Q: What does r2SCAN give for a neutral missing Zn atom ($\mathrm{v_{Zn}}$) (12-fold site) in YPd$_4$Zn$_8$ [C2/m, No. 12] (26-atom cell, chemical potentials of the pure elements)?
A: The defect formation energy is 1.36 eV.

Q: What does rVV10 give for a 2D sheet of RhTeBr [P2$_1$/m, No. 11] (1L nanosheet) (remark: doubtful)?
A: The hole mass (harmonic mean over directions) is 0.961 m_e.

Task: estimate the HSE06 result for Pb incorporated on the Al sublattice ($\mathrm{Pb_{Al}}$) (site 2 of 2) in ordered Ga$_{0.625}$Al$_{0.375}$Sb [Amm2, No. 38] (sublattice concentration 1/6).
Answer: calculated widest gap near the Fermi level 0.380 eV and calculated gap between filled and empty levels 0.000 eV

Q: What does PBEsol give for ordered Hf$_{0.5}$Ti$_{0.5}$RhSi [Pmn2$_1$, No. 31]?
A: The longitudinal speed of sound in a polycrystal is 6.098 km/s, the transverse speed of sound in a polycrystal is 3.342 km/s and the elastic Debye temperature is 452.1 K.

Task: estimate the MS1 result for a neutral Ba vacancy (9-fold site) in Ba8Pt5 [Amm2] (26-atom cell, Pt-rich) (remark: doubtful: it includes the strain energy of another functional's geometry).
Answer: defect formation energy 0.47 eV

Task: estimate the r²SCAN+SOC result for the (001) surface of Ti2Te [I4/mmm] (13.1 Å film).
Answer: work function 3.98 eV

Task: estimate the r2SCAN result for a LaCo$_2$Zn$_5$(010) slab [Immm, No. 71] (10.8 Å thick).
Answer: work function 4.04 eV

Q: What does HSE06 give for a niobium(001) slab [Cccm, No. 66] (7.2 Å thick) (remark: doubtful: it includes the strain energy of another functional's geometry)?
A: The surface energy is 2.28 J/m2.
Measurements on Nb (Im-3m) find a mean surface energy of 2.1 J/m² (high temperature, near melting point).

Task: estimate the r2SCAN result for a neutral Ca antisite on the Pd site ($\mathrm{Ca_{Pd}}$) in Ca$_2$Pd$_6$Sn [P$\bar{3}$, No. 147] (27-atom simulation cell).
Answer: density of states within about 0.4 eV of the Fermi level 0.383 states/eV per atom

Task: estimate the r²SCAN+D3(BJ)-ATM result for an Y$_2$ScCu$_3$(101) slab [P4/mmm, No. 123] (12.7 Å thick).
Answer: surface energy 1.73 J/m2

Task: estimate the HSE06 result for a Co$_2$Ag$_3$Cu(11$\bar{2}$0) slab [P3m1, No. 156] (4.0 Å thick).
Answer: calculated band gap 0.00 eV

Q: What does r2SCAN give for C substituting for B in Pt3B [P2221] (1 in 8)?
A: The density of states within about 0.4 eV of the Fermi level is 0.422 states/eV per atom.

Task: estimate the BLYP result for K$_3$Na$_3$AsP$_2$H$_3$ [R3, No. 146].
Answer: mean electron mass 0.24 m_e

Task: estimate the HSE06 result for a neutral Ag vacancy (12-fold site) in CaAg4P2 [Cmmm] (35-atom cell, from the pure elements) (remark: doubtful: it includes the strain energy of another functional's geometry).
Answer: defect formation energy 0.33 eV

Q: What does r2SCAN give for a NbPtGe(11$\bar{2}$0) slab [P$\bar{6}$m2, No. 187] (6.5 Å thick)?
A: The density of states within about 0.2 eV of the Fermi level is 0.778 states/eV per atom.

Task: estimate the PBEsol result for the (010) surface of Sr2UCu2S5 [C2/m] (7.8 Å film).
Answer: mean distance to the nearest neighbour 2.419 Å, distance between the film's outermost nuclei 6.951 Å and shortest distance between two atoms 2.186 Å

Q: What does r2SCAN give for a Ru$_3$Co$_2$Ni$_2$(10$\bar{1}$1) slab [R$\bar{3}$m, No. 166] (8.9 Å thick)?
A: The density of states within about 0.2 eV of the Fermi level is 1.085 states/eV per atom, the spin polarisation near the Fermi level is -18.69 % and the largest spin moment on one atom is 2.119 μB.

Q: What does r²SCAN+rVV10 give for Cs$_2$CoS$_2$F [P$\bar{3}$m1, No. 164] (remark: doubtful: a label or description may not fit the structure that was computed)?
A: The mean electron mass is 1.02 m_e.

Q: What does PET-OMat-S (machine-learned potential) give for a Pb$_4$CdS$_5$(001) slab [I4/m, No. 87] (8.8 Å thick)?
A: The surface energy is 0.20 J/m2.

Q: What does r²SCAN-L give for Cu incorporated on the Co sublattice ($\mathrm{Cu_{Co}}$) (site 3 of 4) in Ta$_2$MoCo$_9$ [P4/mmm, No. 123] (sublattice concentration 1/36) (remark: doubtful: it includes the strain energy of another functional's geometry)?
A: The substitution energy is 0.52 eV.

Task: estimate the PET-OMAD-S (machine-learned potential) result for HfSe4 [P4/mcc].
Answer: energy of formation -0.82 eV/atom

Q: What does r2SCAN give for Mg incorporated on the Ca sublattice ($\mathrm{Mg_{Ca}}$) in CaYS$_2$ [R$\bar{3}$m, No. 166] (sublattice concentration 1/7)?
A: The density of states within about 0.4 eV of the Fermi level is 0.335 states/eV per atom.

Q: What does r2SCAN give for Ga incorporated on the Al sublattice ($\mathrm{Ga_{Al}}$) in Ta$_3$Al$_2$C [P4$_1$32, No. 213] (sublattice concentration 1/8)?
A: The substitution energy is 0.17 eV.

Q: What does PET-OMAD-S (machine-learned potential) give for Nb incorporated on the Sc sublattice ($\mathrm{Nb_{Sc}}$) in ScRhAu$_2$ [P4/mmm, No. 123] (sublattice concentration 1/8)?
A: The substitution energy is 2.15 eV.

Q: What does PBEsol give for ordered Ba$_{0.5}$Sr$_{0.5}$Rh$_3$Zn$_2$ [P6/mmm, No. 191]?
A: The volume is 17.3 Å³/atom.

Q: What does B1WC give for scandium(III) telluride [R$\bar{3}$c, No. 167]?
A: The calculated band gap is 1.17 eV.

Q: What does PBEsol give for a Ca$_4$PtAu(001) slab [C2/c, No. 15] (8.2 Å thick)?
A: The work function is 2.96 eV.

Q: What does TASK give for Pd incorporated on the Cu sublattice ($\mathrm{Pd_{Cu}}$) in SrCuTaS$_4$ [P2$_1$/m, No. 11] (sublattice concentration 1/4)?
A: The net spin moment of the cell is 1 μB and the largest spin moment on one atom is 0.531 μB.

Task: estimate the HSE06 result for gallium(III) sulfide [Cm, No. 8] (remark: doubtful: it includes the strain energy of another functional's geometry).
Answer: energy of formation -0.79 eV/atom
Measurements on Ga2S3 (Cc) find a formation enthalpy of -516 kJ/mol, or -1.07 eV/atom (298 K, thermochemical tables).

Q: What does HLE16 give for a neutral missing Ba atom ($\mathrm{v_{Ba}}$) in LiBa$_4$Ta$_3$O$_{12}$ [Im$\bar{3}$m, No. 229] (40-atom simulation cell)?
A: The net spin moment of the cell is 2 μB and the largest spin moment on one atom is 0.184 μB.

Task: estimate the HSE06+D3(BJ) result for a sheet of RuS [P4/nmm] (1 layer).
Answer: density of states within about 0.2 eV of the Fermi level 0.208 states/eV per atom

Task: estimate the PBEsol result for AgAu$_2$Ge [Cmcm, No. 63].
Answer: density of states within about 0.4 eV of the Fermi level 0.314 states/eV per atom and energy of mixing from Ag3Ge and Au3Ge in the P63/mmc structure -30.68 meV/atom